{"compound": "C2Cl2FNS", "space_group": "No. 19", "system": "under biaxial strain of +1.2% in the (001) plane", "measured": "unstrained C2Cl2FNS (P212121): volume = 20.56 Å³/atom (193 K, diffraction)", "method": "rVV10", "volume per atom [A^3/atom]": 19.5}
{"compound": "CaCu4In", "space_group": "No. 216", "system": "external pressure of 2 GPa", "method": "MS1", "volume per atom [A^3/atom]": 15.1}
{"compound": "nickel niobate (NiNb2O6)", "space_group": "No. 113", "measured": "NiNb2O6 (Pbcn): volume = 11.16 Å³/atom (diffraction)", "method": "DFT (PBEsol)", "volume per atom [A^3/atom]": 11.1}
{"compound": "K2NaGeOF5", "space_group": "No. 107", "system": "under biaxial strain of +2.25% in the (110) plane", "method": "MACE-MPA-0+D3(BJ) (machine-learned potential)", "volume per atom [A^3/atom]": 14.9}
{"compound": "L12 LuPd3", "measured": "volume = 16.43 Å³/atom (diffraction)", "method": "SCAN", "volume per atom [A^3/atom]": 16.3}
{"compound": "tellurium disulfide (TeS2)", "space_group": "No. 19", "method": "r2SCAN+D3(BJ)", "volume per atom [A^3/atom]": 27.8}
{"compound": "CaSn2Zn3O6", "space_group": "No. 99", "method": "rev-vdW-DF2", "volume per atom [A^3/atom]": 16.2}
{"compound": "Mg4Hg2STe5", "space_group": "P3m1", "method": "DFT (PBEsol)", "volume per atom [A^3/atom]": 25.1}
{"compound": "Ta4Mo3Ir", "space_group": "No. 47", "system": "under biaxial strain of +0.8% in the (001) plane", "method": "OFR2", "volume per atom [A^3/atom]": 16.4}
{"compound": "Ti3MoCu2", "space_group": "No. 164", "method": "DFT (PBEsol)", "volume per atom [A^3/atom]": 14.4}
{"compound": "ordered Ba0.5Sr0.5Sc2O4", "space_group": "No. 162", "method": "HSE06 hybrid DFT", "volume per atom [A^3/atom]": 16.7}
{"compound": "Ti2PtCuAl2", "space_group": "No. 187", "system": "-2.4% strain applied along the [1-100] axis", "method": "EAM (force field)", "volume per atom [A^3/atom]": 15.8}
{"compound": "NbCo2NiSi5", "space_group": "No. 156", "method": "MACE-MPA-0 (machine-learned potential)", "volume per atom [A^3/atom]": 13.9}
{"compound": "K2Li2HfTe4", "space_group": "No. 12", "method": "HISS", "volume per atom [A^3/atom]": 30.1}
{"compound": "Ti4FeC2N3", "space_group": "No. 160", "method": "AM05", "volume per atom [A^3/atom]": 9.1}
{"compound": "Y2Mn3CoSn4", "space_group": "No. 115", "method": "PET-OMat-S (machine-learned potential)", "volume per atom [A^3/atom]": 20.9}
{"compound": "cadmium orthogermanate (Cd2GeO4)", "space_group": "No. 122", "measured": "Cd2GeO4 (Pnma): volume = 13.54 Å³/atom (diffraction)", "method": "MACE-MPA-0 (machine-learned potential)", "volume per atom [A^3/atom]": 15.1}
{"compound": "Ti2ScN", "space_group": "R3m", "method": "DFT (PBEsol)", "volume per atom [A^3/atom]": 14.7}
{"compound": "Sr2CuPd3P4", "space_group": "No. 115", "system": "under biaxial strain of -3% in the (001) plane", "method": "PET-OMat-S (machine-learned potential)", "volume per atom [A^3/atom]": 17.6}
{"compound": "Ge2Si2C", "space_group": "Imm2", "system": "at 8 GPa", "method": "GFN1-xTB (tight binding)", "volume per atom [A^3/atom]": 17.2}
{"compound": "LaCoAl6", "space_group": "No. 123", "method": "PET-OMat-S (machine-learned potential)", "volume per atom [A^3/atom]": 18.7}
{"compound": "In3Al3As2Sb4", "space_group": "P3m1", "method": "r2SCAN meta-GGA", "volume per atom [A^3/atom]": 30.1}
{"compound": "C12H28NiP2Se4", "space_group": "No. 14", "system": "external pressure of 4.5 GPa", "measured": "C12H28NiP2Se4 (P21/c) at ambient pressure: volume = 10.85 Å³/atom (100 K, diffraction)", "method": "rVV10", "remark": "doubtful: the cell isn't fully relaxed", "volume per atom [A^3/atom]": 8.7}
{"compound": "Co2PtPd", "space_group": "No. 123", "system": "-1% strain applied along the [001] axis", "method": "DFT (PBEsol)", "volume per atom [A^3/atom]": 12.8}